Computed values

SrGa2 (space group P6/mmm) by r2SCAN meta-GGA → V/N 26 Å^3/atom
AgZn$_{3}$GaSe$_{5}$ (space group P1, triclinic) by r²SCAN+rVV10 → V/N 23 Å^3/atom
Ca$_{3}$Mo$_{2}$O$_{7}$ (space group Cmc2$_{1}$, orthorhombic) by r²SCANh → V/N 13 Å^3/atom
SrCo$_{4}$O$_{8}$ (space group R-3m, rhombohedral) by r2SCAN meta-GGA → V/N 12 Å^3/atom
SrGeTeO$_{6}$ (space group P312, trigonal) by r2SCAN meta-GGA → V/N 14 Å^3/atom [lab value: volume 13.34 Å³/atom (diffraction)]
AgMg$_{2}$InS$_{4}$ (space group Cm, monoclinic) by r2SCAN meta-GGA → V/N 24 Å^3/atom
AgZn2AlSe4 (space group I-4) by r2SCAN meta-GGA → V/N 24 Å^3/atom
RbBa$_{2}$Sb$_{5}$ (space group Cmc2$_{1}$, orthorhombic) by r²SCAN+rVV10 → V/N 38 Å^3/atom
Ag$_{2}$NiCrF$_{7}$ weberite by r²SCAN+U → V/N 13 Å^3/atom
Zn$_{8}$Ti$_{7}$OsN$_{16}$ (space group P1, triclinic) by r²SCANh → V/N 12 Å^3/atom
HgSb2O6 (space group P-31m) by r2SCAN meta-GGA → V/N 13 Å^3/atom
Ta$_{5}$Te$_{2}$ (space group I4/mmm, tetragonal) by r²SCAN+rVV10 → V/N 21 Å^3/atom